Task: estimate the SCAN result for PtMn [P4/mmm] (+2.25% biaxial strain in the (110) plane, other dimensions held).
Answer: magnetic moment 0.00 Bohr magnetons per atom

Task: estimate the LAK result for Mn2CoGa [F-43m] (+1.6% biaxial strain in the (111) plane).
Answer: magnetic moment 2.01 Bohr magnetons per atom
Measurements on unstrained Mn2CoGa (F-43m) find a saturation moment per atom of 0.5125 μB (polycrystal, 5 K, SQUID VSM magnetisation).

Task: estimate the GGA-PBEsol result for Hf2MnVPt4 [Cmmm] (remark: doubtful).
Answer: magnetic moment 0.24 Bohr magnetons per atom

Task: estimate the HSE06 hybrid DFT result for Zr3MnO [Pm-3m] (-1% uniaxial strain along [110]).
Answer: magnetic moment 0.64 Bohr magnetons per atom

Task: estimate the r2SCAN+SOC result for ErCoAg [Imma] (on the lattice of ErCoZn).
Answer: magnetic moment 1.21 Bohr magnetons per atom

Task: estimate the MS0 result for FeF4 [Cmmm] (-0.75% uniaxial strain along [100]) (remark: not the ground state).
Answer: magnetic moment 0.00 Bohr magnetons per atom

Q: What does r2SCAN meta-GGA give for Nb5Fe [P4/mmm] (+1.6% biaxial strain in the (001) plane, other dimensions held)?
A: The magnetic moment is 0.11 Bohr magnetons per atom.

Task: estimate the GGA-PBEsol result for Ba2LaRuO6 [R-3] (+1% uniaxial strain along [0001]) (remark: not the ground state).
Answer: magnetic moment 0.30 Bohr magnetons per atom